Within DFT-PBEsol, RbCdCl3 (rubidium cadmium trichloride) (P63/mmc) (under biaxial strain of +0.75% in the (10-10) plane) is found to have a V/N of 29 Å³ per atom. When unstrained RbCdCl3 (Pnma) is measured, the volume is 26.90 Å³/atom (diffraction).

Within DFT (LDA), ordered CdS0.25Se0.5Te0.25 (R3m) (under biaxial strain of -1% in the (10-10) plane) is found to have a V/N of 28 Å³ per atom.

RhTaO4 (I41md) was studied in DFT-PBEsol, where its lowest zone-centre optic mode frequency (negative when imaginary) equals 119.0 cm⁻¹, its lattice thermal conductivity (κ_xx + κ_yy + κ_zz)/3 at 300 K equals 13.74 W/mK, its phonon thermal conductivity κ_ph in the plane normal to c at 300 K equals 13.56 W/mK, its c-axis component of the lattice thermal conductivity tensor at 300 K equals 14.09 W/mK and its isotropic average of the lattice thermal conductivity tensor at 300 K in the absence of isotopic disorder equals 13.75 W/mK.

Zr3S3SeTe2 (Cm) (+3% biaxial strain in the (001) plane) was studied in r²SCAN+D3(BJ), where its distance from Zr to its farthest first-shell neighbor equals 2.975 Å and its out-of-plane strain ε_⊥ for the (001) orientation equals -1.775 %.

Within DFT-PBEsol, RbK2ReO4 (I-4) (under biaxial strain of +1.6% in the (001) plane) is found to have an energy relative to the unstrained structure of 2.022 meV/atom and an average in-plane normal stress (+ tensile, − compressive) of 1.048 GPa.

CaHfSb2 (Cm) was studied in r²SCAN+rVV10, where its electronic DOS in a window of about ±0.4 eV centered on the Fermi energy equals 0.247 states/eV per atom.

Within optB86b-vdW, WMoN (P4/nmm) is found to have a V/N of 12 Å³ per atom.

CaAlSbO (P63mc) was studied in SOGGA11, where its E_f equals -1.5 eV atom⁻¹.

CaRhMnSi2 (I-4m2) was studied in DFT (r2SCAN), where its volumetric mass density equals 5.077 g/cm³, its average nearest-neighbor distance equals 2.549 Å, its a-axis length equals 4.007 Å, its c-axis lattice parameter equals 10.35 Å and its mean bond length between the Rh site and its 4 nearest neighbours equals 2.413 Å.

Within rSCAN, RuZn3 (Pmmm) is found to have an electronic DOS in a window of about ±0.2 eV centered on the Fermi energy of 0.656 states/eV per atom and an average electron speed at the Fermi level of 4.323 10⁵ m/s.

Within GW (G0W0 from r²SCAN), PdMgF6 (R-3) is found to have a theoretical smallest valence-to-conduction band gap at the same k-point of 5.525 eV.

Within hybrid DFT (HSE06), RbAuF6 (R-3m) is found to have a lowest zone-centre optic mode frequency (negative when imaginary) of -26.48 cm⁻¹.

Within DFT-PBEsol, Sc2Co3Ga (R-3m) (at p = 10 GPa) is found to have a theoretical VBM–CBM gap of 0.0 eV.

Within PET-MAD-S 1.6 (machine-learned potential), InAl2PAs2 (I-4m2) is found to have a lowest zone-centre optic mode frequency (negative when imaginary) of 70.54 cm⁻¹, a lattice thermal conductivity (κ_xx + κ_yy + κ_zz)/3 at 300 K of 21.59 W/mK, a phonon thermal conductivity κ_ph in the plane normal to c at 300 K of 25.08 W/mK and an isotropic average of the lattice thermal conductivity tensor at 300 K in the absence of isotopic disorder of 21.63 W/mK.

Within r²SCAN+SOC, K2SnH6 (Fm-3m) is found to have a theoretical VBM–CBM gap of 1.7 eV.

Within DFT-PBEsol, Ni3In2Se2 shandite (under biaxial strain of -1.5% in the (11-20) plane) is found to have a theoretical VBM–CBM gap of 0.0 eV.

BeCdSe2 (Cm) was studied in DFT (r2SCAN), where its V/N equals 22 Å³ per atom.

Within hybrid DFT (HSE06), SrGaH5 (P21) is found to have a theoretical smallest valence-to-conduction band gap at the same k-point of 4.251 eV.

AgLaTe2 (R-3m) was studied in SCAN+rVV10, where its hole effective mass (harmonic mean over directions) equals 0.501 m_e.

Within r²SCAN+SOC, Ti2TaGe6 (C222) is found to have a V/N of 16 Å³ per atom.

Within DFT (r2SCAN), ordered Mg0.75Zn0.25Se0.25Te0.75 (Cm) (remark: without LO-TO splitting) is found to have a highest phonon wavenumber at q = 0 (without LO–TO splitting) of 290 cm⁻¹.

Within DFT (LDA), Zn2CdGe3As6 (C2) is found to have a theoretical VBM–CBM gap of 0.0 eV.

Within DFT (r2SCAN), PdNiGe (P4/nmm) (+1.5% biaxial strain in (110), no Poisson relaxation) is found to have an electronic DOS in a window of about ±0.2 eV centered on the Fermi energy of 0.174 states/eV per atom, an energy relative to the unstrained structure of 7.594 meV/atom and an average in-plane normal stress (+ tensile, − compressive) of 5.730 GPa.

Within r²SCAN50+SOC, ordered Cs0.2K0.4Rb0.4F (C2/m) is found to have a theoretical VBM–CBM gap of 11.2 eV.